Volume: calculated and measured

FeSi2 (Cmce): calculated: HSE 12.04 Å³/atom; GGA-PBE 12.49 Å³/atom; GGA-PBEsol 12.17 Å³/atom | lab: 12.54 Å³/atom (diffraction)
CrGeTe3 (R-3): calculated: GGA-PBE 31.39 Å³/atom; LDA 26.59 Å³/atom; r²SCAN 29.85 Å³/atom | lab: 27.36 Å³/atom (270 K, diffraction)
Ba6Y2Ti4O17 (P63/mmc): calculated: r²SCAN 15.63 Å³/atom | lab: 15.50 Å³/atom (diffraction)
Rb2Li5B7O14 (Ama2): calculated: r²SCAN 10.91 Å³/atom | lab: 10.79 Å³/atom (296 K, diffraction)
C7H12N2O2 (P-1): calculated: r2SCAN+rVV10 7.92 Å³/atom | lab: 8.29 Å³/atom (100 K, diffraction)
Sr2NBr (R-3m): calculated: LDA 22.82 Å³/atom; GGA-PBEsol 23.87 Å³/atom; GGA-PBE 24.99 Å³/atom | lab: 24.37 Å³/atom (diffraction)
B2 YMg (Pm-3m): calculated: HSE 27.76 Å³/atom; GGA-PBE 27.46 Å³/atom; LDA 25.44 Å³/atom | lab: 27.65 Å³/atom (diffraction); 27.37 Å³/atom (diffraction)
tetradymite Bi2Te2S (R-3m): calculated: r²SCAN 33.31 Å³/atom; GGA-PBE 34.23 Å³/atom | lab: 32.29 Å³/atom (diffraction); 32.48 Å³/atom (diffraction)